compound & symmetry & system & method & remark & static k value & measured \\
\hline
CaIrO3-type magnesium metagermanate & - & +1% equibiaxial strain in (100), other strain components zero & r2SCAN & - & 27.4 & unstrained MgGeO3 (Pbca): static permittivity 6.8 (polycrystal, microwave dielectric measurement) \\
SnCaSc2O6 & #146 & - & r2SCAN & - & 14.6 & - \\
NbKTe2 & #194 & - & PBEsol & doubtful & 14.9 & - \\
NaAlS2 & C2/c & - & PBEsol & - & 8.3 & - \\